compound; space group; system; measured; theory; remark; result
Nb5C4N; P-6m2; -; -; DFT (r2SCAN); -; "ρ 7.84 g/cc; energy above the lowest-energy combination of other phases 20 meV atom⁻¹; E_coh 7.50 eV per atom; density of states at the Fermi level 0.27 per eV per atom"
NaCaTmS3; Imm2; temperature: 300; -; r2SCAN+rVV10; -; "lattice thermal conductivity along the most conductive direction at 300 K (BTE, r2SCAN) 9.27 W/m-K; Tr(κL)/3 of the isotopically pure material at 300 K (BTE, r2SCAN functional) 6.99 W/m-K; four-phonon contribution to the total scattering rate of heat-carrying phonons at 300 K (BTE, r2SCAN) 9.9 %; r2SCAN BTE mean free path Λ50 at 50% thermal conductivity accumulation at 300 K 51.1 nm; a-axis lattice thermal conductivity at 300 K (r2SCAN, phonon BTE) 7.28 W/m-K; phonon thermal conductivity along b at 300 K from r²SCAN Boltzmann transport calculations 9.27 W/m-K"
NaNbO2; P63/mmc; (10-10) surface; -; DFT (r2SCAN); -; surface energy σ 1.62 J/m²
HfTiO4; I-4m2; -; HfTiO4 (Pbcn): density 7.21 g/cm³; DFT (r2SCAN); -; "ρ 6.32 g/cc; energy above the lowest-energy combination of other phases 46 meV atom⁻¹; E_coh 7.25 eV per atom"
HfTa2O7; Pnna; -; -; DFT (r2SCAN); -; volume per atom 12.2 Å³ per atom
CoSn3F3; Pm-3m; -; -; r2SCAN+rVV10, calibrated; -; ¹¹⁹Sn Mössbauer isomer shift 2.70 mm/s
Ca2CdSb2; Pnma; -; volume 29.25 Å³/atom (120 K, diffraction); HSE06+D3; -; volume per atom 27.6 Å³ per atom
RbInAs4; C2; temperature: 300; -; Boltzmann equation in r2SCAN+rVV10; -; "average lattice thermal conductivity at 300 K from the Boltzmann transport equation with r2SCAN 1.29 W/m-K; κ_lat along the lowest-conductivity axis (T = 300 K, BTE, r²SCAN) 0.49 W/m-K; anisotropy factor κ_lat(max)/κ_lat(min) at T = 300 K from the BTE with the r2SCAN meta-GGA 4.23; average frequency-normalised phonon linewidth at 300 K (Boltzmann transport, r2SCAN) 2.00 %; relative coherence contribution to the lattice thermal conductivity at 300 K (BTE, r2SCAN) 4.00 %"
SrO2; P3_121; -; -; r2SCAN+rVV10; -; net magnetization 0.00 μB per atom
Zn5CrSn5N12 (021); Pc; non-spin-polarized; -; DFT (r2SCAN); may be polar; surface energy σ 1.45 J/m²
TiWRe2; R-3m; gap: HSE06, wavelength: 413, period: 100, width: 30, height: 150; -; r2SCAN, with independent particles; -; "refractive index n of the film at 413 nm 3.97; film k at 413 nm 2.96"
Cu2In2TeS3; C2; -; -; hybrid DFT (HSE06); -; "lattice thermal conductivity along the a axis at 300 K from the Boltzmann transport equation with HSE06 6.51 W/m-K; HSE06 phonon thermal conductivity in the b direction at 300 K from Boltzmann transport theory 5.68 W/m-K; lattice thermal conductivity along the c axis at 300 K (BTE, HSE06) 6.17 W/m-K; phonon mean free path at 50% cumulative lattice thermal conductivity at 300 K (BTE, HSE06) 151.6 nm; HSE06-BTE average κ_lat at 300 K with no isotope scattering 6.15 W/m-K; HSE06-BTE ratio of four-phonon to total scattering for heat-conducting modes at T = 300 K 17.0 %"
Li3Cu3In6Sn2S14; P1; -; -; r2SCAN+rVV10; -; "rigidity modulus 20 GPa; elastic modulus 54 GPa"
ZnSn2O3; Cmc2_1; -; -; DFT (r2SCAN); -; calculated Kane energy EP of the lowest direct interband transition 0.00 eV
Ta2Ge; Pnma; -; -; DFT (r2SCAN); -; net magnetization 0.00 μB per atom
zinc blende CdO; -; temperature: 300; -; DFT (r2SCAN); without scattering by electrons; "lattice thermal conductivity along the most conductive direction at 300 K (BTE, r2SCAN) 15.72 W/m-K; Tr(κL)/3 of the isotopically pure material at 300 K (BTE, r2SCAN functional) 16.28 W/m-K; a-axis lattice thermal conductivity at 300 K (r2SCAN, phonon BTE) 15.72 W/m-K; phonon thermal conductivity along b at 300 K from r²SCAN Boltzmann transport calculations 15.72 W/m-K; lattice thermal conductivity κL in the c direction at 300 K from the phonon BTE with the r2SCAN functional 15.72 W/m-K"
pyrite-type CdSe2; -; wavelength: 630, thickness: 500, diameter: 5, bias: 0, gap: HSE06, bands: semilocal; -; a photodiode's simulation (drift-diffusion, with HSE06's gap and AMSET on r2SCAN's bands); -; "photodetector bandwidth 7.40 GHz; photodiode quantum efficiency (QE) at 630 nm 93 %; bandwidth-efficiency product (BEP) 6.86 GHz; photodiode saturation current density 1642.5 A/cm²"
MnSnN2; Pna2_1; -; -; DFT (r2SCAN); -; "ρ 5.96 g/cc; energy above the lowest-energy combination of other phases 130 meV atom⁻¹; E_coh 4.17 eV per atom"
TaOsSb; F-43m; -; -; optB86b-vdW; -; net magnetization 0.00 μB per atom
ScSbS3; Pnma; -; -; r2SCAN+D4; -; bulk modulus K 37 GPa
Hf2CoCuSn2; P-4m2; -; -; r2SCAN, from the elastic constants; -; "polycrystalline P-wave velocity VP 4.78 km/s; S-wave velocity VS of the polycrystalline aggregate 2.78 km/s; ΘD (elastic) 344 K"
SrZn2Sb2; P-3m1; -; -; r2SCAN+rVV10; -; net magnetization 0.00 μB per atom
chalcopyrite CdSiSb2 (114); -; -; -; DFT (r2SCAN); may be polar; surface energy σ 0.59 J/m²
HfTi3; P63/mmc; -; -; DFT (r2SCAN); -; "root mean square Fermi velocity 3.30 10⁵ m/s; plasma frequency along the a axis 3.60 eV; plasma frequency ωp along b 3.60 eV; plasma frequency for light polarized along c 3.60 eV"